First-principles data

anatase-phase TiO2 in which 1 Mg and 2 Ta replace Ti atoms in a cell of 8 formula units, lowest in energy of the configurations sampled, Cm structure relaxed to zero stress, undistorted anatase axes a ≤ b; GGA-PBEsol (remark: not checked against measurements); cell length a: 3.804 angstrom; length of lattice vector b: 3.812 angstrom; lattice constant c: 9.771 angstrom; formula-unit volume: 35.41 Å3; largest absolute difference between a cell angle and 90°: 0.1 degrees
P6_3mc GaN, (0001) growth plane, +2% biaxial strain; DFT-LDA (remark: not checked against measurements); a-axis lattice parameter: 3.216 angstrom; c: 5.091 angstrom
tetragonal In (I4/mmm); RPBE; a-axis length: 3.4027 angstrom; lattice constant c: 4.9726 angstrom; vs measured: a = 3.253 Å (tetragonal)
Ni-substituted polar orthorhombic Hf0.5Zr0.5O2 with Ni on 6.25% of cation sites and 3.12% of the O sites vacant to compensate it, zero stress, one Hf15Zr15Ni2O62 special quasirandom structure (SQS); r²SCAN (remark: not checked against measurements); a-axis lattice parameter: 5.242 angstrom; unit-cell dimension along the b axis: 5.051 angstrom; c: 5.089 angstrom
Mg-substituted SrTiO3 perovskite (1 Mg replacing Ti, 1 O vacancy, 4-f.u. cell), lowest-energy ordering sampled, stress-free Pm structure, pseudocubic axes labeled so that a ≤ b ≤ c; r²SCAN+rVV10 (remark: not checked against measurements); cell length a: 3.900 angstrom; length of lattice vector b: 3.914 angstrom; lattice constant c: 3.938 angstrom; formula-unit volume: 60.11 Å3; average M–X–M angle between connected octahedra: 169.7 degrees; largest absolute difference between a cell angle and 90°: 0.2 degrees
Sr and Si co-doped wurtzite AlN (4.17% and 4.17% of cation sites, respectively), zero stress, one Al44Sr2Si2N48 special quasirandom structure (SQS); GGA-PBEsol (remark: not checked against measurements); a-axis lattice parameter: 3.138 angstrom; c: 5.027 angstrom
Lu-doped layered hexagonal AlN (8.33% of cation sites, layers held flat), epitaxially strained to the (0001) plane of the wurtzite phase at -2% biaxial strain, single Al44Lu4N48 SQS; DFT-LDA (remark: not checked against measurements); a-axis lattice parameter: 3.077 angstrom; c: 4.529 angstrom
polar orthorhombic (Pca21) HfO2 with Ce on 6.25% of the cation sites, (001) film at -3% biaxial strain, one quasi-random Hf30Ce2O64 cell; r²SCAN+rVV10 (remark: not checked against measurements); a-axis lattice parameter: 5.094 angstrom; unit-cell dimension along the b axis: 4.895 angstrom; c: 5.182 angstrom
P6_3mc ZnO, (0001) growth plane, +2% biaxial strain; r²SCAN+rVV10 (remark: not checked against measurements); a-axis lattice parameter: 3.290 angstrom; c: 5.083 angstrom
Zn and Ta co-doped wurtzite AlN (25% and 12.5% of cation sites, respectively), zero stress, one Al30Zn12Ta6N48 special quasirandom structure (SQS); r²SCAN+rVV10 (remark: not checked against measurements); a-axis lattice parameter: 3.187 angstrom; c: 5.076 angstrom
cubic LaIn3 (Pm-3m); RPBE; a-axis length: 4.855 angstrom; vs measured: a = 4.732 Å
boron-doped zinc blende AlN, 4.17 at.% on the cation sublattice, zero stress, one Al46B2N48 special quasirandom structure (SQS); r²SCAN+rVV10 (remark: not checked against measurements); a-axis lattice parameter: 4.336 angstrom
Yb-substituted polar orthorhombic HfO2 with Yb on 12.5% of cation sites and 3.12% of the O sites vacant to compensate it, zero stress, one Hf28Yb4O62 special quasirandom structure (SQS); GGA-PBEsol (remark: not checked against measurements); a-axis lattice parameter: 5.231 angstrom; unit-cell dimension along the b axis: 5.048 angstrom; c: 5.095 angstrom
Li and V co-doped wurtzite AlN (16.7% and 16.7% of cation sites, respectively), zero stress, one Al32Li8V8N48 special quasirandom structure (SQS); GGA-PBEsol (remark: not checked against measurements); a-axis lattice parameter: 3.161 angstrom; c: 4.928 angstrom
hexagonal ZrCuGa (P63/mmc); r²SCAN (remark: the lattice has imaginary phonons at 295 K in one or more functionals); a-axis length: 4.202 angstrom; lattice constant c: 6.460 angstrom
Gd-doped layered hexagonal Al0.67Sc0.33N (2.08% of cation sites, layers held flat), zero stress, one Al31Sc16GdN48 special quasirandom structure (SQS); GGA-PBEsol (remark: not checked against measurements); a-axis lattice parameter: 3.452 angstrom; c: 4.287 angstrom
wurtzite AlN containing 33.3 at.% scandium relative to total cations, (0001) film, equibiaxial strain -3%, one SQS realization, cell contents Al32Sc16N48; GGA-PBEsol (remark: not checked against measurements); a-axis lattice parameter: 3.170 angstrom; c: 5.162 angstrom
polar orthorhombic (Pca21) Hf0.5Zr0.5O2 with Se on 3.12% of the anion sites, zero stress, one Hf16Zr16O62Se2 special quasirandom structure (SQS); r²SCAN (remark: not checked against measurements); a-axis lattice parameter: 5.303 angstrom; unit-cell dimension along the b axis: 5.100 angstrom; c: 5.104 angstrom
lutetium-doped zinc blende AlN, 8.33 at.% on the cation sublattice, zero stress, one Al44Lu4N48 special quasirandom structure (SQS); r²SCAN+rVV10 (remark: not checked against measurements); a-axis lattice parameter: 4.426 angstrom
wurtzite Al0.67Sc0.33N containing 8.33 at.% boron relative to total cations, zero stress, one Al28Sc16B4N48 special quasirandom structure (SQS); r²SCAN+rVV10 (remark: not checked against measurements); a-axis lattice parameter: 3.245 angstrom; c: 4.920 angstrom
CaTiO3 perovskite (2 Y_Ca + 1 Ca vacancy per 8 f.u.), lowest-energy ordering sampled, stress-free Pm structure, pseudocubic axes labeled so that a ≤ b ≤ c; DFT-LDA (remark: not checked against measurements); cell length a: 3.753 angstrom; length of lattice vector b: 3.755 angstrom; lattice constant c: 3.779 angstrom; formula-unit volume: 53.22 Å3
bcc Hg; r²SCAN (remark: the lattice has imaginary phonons at 295 K in one or more functionals); a-axis length: 3.773 angstrom
cubic Mo3Pt2N (P4132); r²SCAN; a-axis length: 6.853 angstrom
layered hexagonal (held flat) AlN with Gd on 16.7% of the cation sites, clamped to the wurtzite phase's (0001) plane at -2% biaxial strain, one quasi-random Al40Gd8N48 cell; GGA-PBEsol (remark: not checked against measurements); a-axis lattice parameter: 3.169 angstrom; c: 5.024 angstrom
zinc blende AlN co-doped with 12.5% Ca and 12.5% Ti on the cation sites, zero stress, one Al36Ca6Ti6N48 special quasirandom structure (SQS); r²SCAN (remark: not checked against measurements); a-axis lattice parameter: 4.504 angstrom
Ba-substituted polar orthorhombic Hf0.25Zr0.75O2 with Ba on 6.25% of cation sites and 3.12% of the O sites vacant to compensate it, zero stress, one Zr23Hf7Ba2O62 special quasirandom structure (SQS); GGA-PBEsol (remark: not checked against measurements); a-axis lattice parameter: 5.293 angstrom; unit-cell dimension along the b axis: 5.040 angstrom; c: 5.124 angstrom
B-doped layered hexagonal GaN (4.17% of cation sites, layers held flat), epitaxially strained to the (0001) plane of the wurtzite phase at +3% biaxial strain, single Ga46B2N48 SQS; DFT-LDA (remark: not checked against measurements); a-axis lattice parameter: 3.220 angstrom; c: 4.825 angstrom
8-formula-unit anatase TiO2 supercell with 1 Hf substituted for Ti, (101) film at -2% biaxial strain, space group Cm, the ideal anatase cell's axes; DFT-LDA (remark: not checked against measurements); cell length a: 3.804 angstrom; length of lattice vector b: 3.692 angstrom; lattice constant c: 9.560 angstrom; formula-unit volume: 33.53 Å3; largest absolute difference between a cell angle and 90°: 2.7 degrees
Li and Sc co-doped wurtzite ZnO (4.17% and 4.17% of cation sites, respectively), zero stress, one Zn44Li2Sc2O48 special quasirandom structure (SQS); r²SCAN (remark: not checked against measurements); a-axis lattice parameter: 3.244 angstrom; c: 5.198 angstrom
polar Pca2₁ phase of ZrO2 with 6.25 cat.% Y and 6.25 cat.% Ta, zero stress, one Zr28Y2Ta2O64 special quasirandom structure (SQS); GGA-PBEsol (remark: not checked against measurements); a-axis lattice parameter: 5.260 angstrom; unit-cell dimension along the b axis: 5.059 angstrom; c: 5.079 angstrom
zinc-blende phase of GaN in which zinc substitution for 18.8% of the cations is compensated by vacancies on 6.25% of the nitrogen sublattice, zero stress, one Ga39Zn9N45 special quasirandom structure (SQS); r²SCAN+rVV10 (remark: not checked against measurements); a-axis lattice parameter: 4.533 angstrom
B3 (zinc blende) GaN substitutionally doped with 8.33 cation% Zn and 8.33 anion% O, zero stress, one Ga44Zn4N44O4 special quasirandom structure (SQS); r²SCAN (remark: not checked against measurements); a-axis lattice parameter: 4.505 angstrom